First-principles data

[hybrid DFT (HSE06)] In₂TeS₅ (space group P1): computed lowest direct bandgap = 2.72 eV
[hybrid DFT (HSE06)] Fe₂Nb₄O₁₃ (space group C2/m): computed lowest direct bandgap = 4.00 eV, ρ_calc = 4.58 g cm⁻³, formation energy with respect to competing phases = 45 meV per atom
[r2SCAN+rVV10] GeTeS (space group P2₁/c): computed lowest direct bandgap = 1.40 eV
[hybrid DFT (HSE06)] Ti₂GeO₆ (space group Ibam): computed lowest direct bandgap = 5.67 eV
[DFT (r2SCAN)] Zn₂MoO₅ (space group Pnma): computed lowest direct bandgap = 2.88 eV
[DFT (r2SCAN)] InZr₃N₅ (space group P-1): computed lowest direct bandgap = 0.34 eV
[r2SCANh] Sr₂Ga₂O₅ (space group Pbca): computed lowest direct bandgap = 4.66 eV, computed band gap including spin-orbit coupling = 4.66 eV, ρ_calc = 5.11 g cm⁻³, formation energy with respect to competing phases = -1 meV per atom
[hybrid DFT (HSE06)] Pd2TiO4 (space group P2/m): computed lowest direct bandgap = 1.10 eV, computed band gap including spin-orbit coupling = 1.10 eV, ρ_calc = 6.74 g cm⁻³, formation energy with respect to competing phases = 56 meV per atom
[r2SCAN+rVV10] Si₃As₂Se₃ (space group P1): computed lowest direct bandgap = 1.23 eV
[hybrid DFT (HSE06)] LiLaRe₂O₆ (space group R3): computed lowest direct bandgap = 2.64 eV, ρ_calc = 8.68 g cm⁻³, formation energy with respect to competing phases = 115 meV per atom
[r2SCAN+rVV10] AlSiNSeF2 (space group Cc): computed lowest direct bandgap = 2.85 eV
[hybrid DFT (HSE06)] Sr₃VO₅ (space group I4/mcm): computed lowest direct bandgap = 1.45 eV, ρ_calc = 5.16 g cm⁻³
[hybrid DFT (HSE06)] tetragonal cupric ferrite: computed lowest direct bandgap = 2.51 eV, ρ_calc = 5.37 g cm⁻³, formation energy with respect to competing phases = 77 meV per atom; vs experimental value: CuFe2O4 (phase not stated): density = 5.42 g/cm³ (X-ray density)
[hybrid DFT (HSE06)] Tl2CuFeGa2Te6 (space group P-4m2): computed lowest direct bandgap = 0.57 eV
[DFT (r2SCAN)] CaGeO3 wollastonite (space group P-1): computed lowest direct bandgap = 4.41 eV
[DFT (r2SCAN)] EuPtTiTe5 (space group P-1): computed lowest direct bandgap = 0.11 eV
[DFT (r2SCAN)] Be3N2 (space group Cmc21): computed lowest direct bandgap = 3.52 eV; vs experimental value: Be3N2 (Ia-3): band gap = 3.8 eV (film, ellipsometry)
[DFT (r2SCAN)] Sm₂SiO₅ (space group C2/c) (remark: 4f levels left out): computed lowest direct bandgap = 5.31 eV
[hybrid DFT (HSE06)] Zr₃Sb₂O₁₀ (space group Pc): computed lowest direct bandgap = 3.12 eV, computed band gap including spin-orbit coupling = 2.80 eV
[hybrid DFT (HSE06)] Na2CeO3 (space group C2/c): computed lowest direct bandgap = 4.47 eV, ρ_calc = 4.55 g cm⁻³, formation energy with respect to competing phases = -81 meV per atom
[r2SCAN0] sodium tetrachloroberyllate (space group Pnma): computed lowest direct bandgap = 8.15 eV, ρ_calc = 2.02 g cm⁻³, formation energy with respect to competing phases = -21 meV per atom
[hybrid DFT (HSE06)] K₃MoN₃ (space group Cmcm): computed lowest direct bandgap = 2.20 eV
[r2SCAN+rVV10] bismuth sulphide (space group R-3m), spin-restricted: computed lowest direct bandgap = 0.98 eV; vs experimental value: Bi2S3 (Pnma): smallest direct gap = 1.7 eV (electrodeposited film)
[r2SCAN+rVV10] Mn2ZrS4 (space group P4122): computed lowest direct bandgap = 0.70 eV